Crystal & Symmetry & System & Functional & Result & measured \\
\hline
Hf3Zr2S8Te2 & Cm & - & HSE12 & calculated direct gap Eg,dir 0.932 eV & - \\
HgGa2Se2 & C2/m & (010) surface, 5.6 Å film & GW (G0W0 from r2SCAN) & calculated direct gap Eg,dir 2.499 eV & - \\
Cu2MgGeSe4 & I-42m & (100) facet, 14.3 Å thin film & LDA & calculated direct gap Eg,dir 0.754 eV & - \\
GeI2 & P6_3mc & 2D sheet, 1L & HSEsol & calculated direct gap Eg,dir 3.172 eV; hole effective mass mh* harmonically averaged over directions 0.750 m_0 & bulk GeI2 (P-3m1): band gap 2.59 eV (optical measurement) \\
ordered Mg0.2Cd0.8Se & I-4 & (100) facet, 9.6 Å thin film & HISS & calculated direct gap Eg,dir 2.036 eV & - \\
CdPb2Te3 & P-3m1 & (11-20) facet, 11.1 Å thin film & N12-SX & calculated direct gap Eg,dir 1.314 eV & - \\
Hf3TiS8 & R-3m & - & HSEsol+SOC & calculated direct gap Eg,dir 1.241 eV & - \\
AgInHfS3 & Cmcm & (110) surface, 7.0 Å film & HSE06 & calculated direct gap Eg,dir 1.687 eV & - \\
TiCaF6 & C2/m & (100) facet, 4.1 Å thin film & HSE06 & calculated direct gap Eg,dir 6.908 eV & - \\
SrZnOTe & P63mc & (11-20) surface, 6.2 Å film & HSE06 & calculated direct gap Eg,dir 3.249 eV & - \\
BiNa2Rb & Fm-3m & (110) facet, 16.9 Å thin film & HISS & calculated direct gap Eg,dir 0.502 eV & - \\
ZnKP & - & slab model of the (11-20) surface, thickness ~8 Å, Cs replacing the outermost K atoms & HSE06 & calculated direct gap Eg,dir 1.962 eV & - \\
KCl2 & C2/m & (010) facet, 4.3 Å thin film & HSE06 & calculated direct gap Eg,dir 4.298 eV & - \\
HgTl2SiTe4 & I-42m & - & r2SCAN & calculated direct gap Eg,dir 0.708 eV & - \\
ReRbO4 & I4_1/a & (001) facet, 6.5 Å thin film & HSE06 & calculated direct gap Eg,dir 6.056 eV & - \\
SiTe & Cmc2_1 & 2D sheet, 2L & rVV10 & calculated direct gap Eg,dir 0.250 eV & - \\
KBiSeTe & R3m & (11-20) surface, 10.9 Å film & HISS+SOC & calculated direct gap Eg,dir 1.212 eV & - \\
ordered PbS0.75Se0.25 & Pmmn & (100) facet, 10.5 Å thin film & HSE12 & calculated direct gap Eg,dir 0.611 eV & - \\
ordered WS1.5Se0.5 & P2_1/m & 2D sheet, 2L & HSE06@PBE & calculated direct gap Eg,dir 2.186 eV & - \\
orthorhombic InAgSe2 & - & (010) facet, 8.5 Å thin film & PBEsol+D3 & calculated direct gap Eg,dir 1.021 eV & bulk InAgSe2 (I-42d): band gap 1.19 eV (optical transmission edge) \\
SnCd2GeP4 & I-4 & (100) facet, 14.5 Å thin film & HSE06 & calculated direct gap Eg,dir 1.605 eV & - \\
NbReS4 & P-1 & sheet, 1 layer & HSEsol & calculated direct gap Eg,dir 0.745 eV & NbReS4 (alloy, P-6m2): optical gap 1.03 eV (1 layer, FTIR absorption onset) \\
IrKS2 & P-3m1 & - & HSE12+SOC & calculated direct gap Eg,dir 2.939 eV & - \\
Zn2Hg2MgSe5 & I-4m2 & - & r2SCAN+D4 & calculated direct gap Eg,dir 0.889 eV & - \\
LiCl2 & P-1 & (100) surface, 7.0 Å film & HSE06 & calculated direct gap Eg,dir 4.513 eV & - \\
orthorhombic W3In2O12 & - & - & HSE06 & calculated direct gap Eg,dir 6.247 eV & - \\
Na2KCsTe2 & P-3m1 & - & mBEEF & calculated direct gap Eg,dir 2.870 eV & - \\
Li4CaSb2 & R-3m & (10-11) surface, 7.9 Å film & r2SCAN & calculated direct gap Eg,dir 1.113 eV & - \\
TiBaF6 & R-3m & (11-20) facet, 3.7 Å thin film & vdW-DF-cx & calculated direct gap Eg,dir 4.986 eV & - \\
stetindite (CeSiO4) & - & - & HSE06 & calculated direct gap Eg,dir 3.376 eV & - \\
LiMgBN2 & I-4m2 & (100) surface, 3.8 Å film & HSEsol & calculated direct gap Eg,dir 3.841 eV & - \\
BiMgBaH & P4/nmm & - & HSE06 & calculated direct gap Eg,dir 1.579 eV & - \\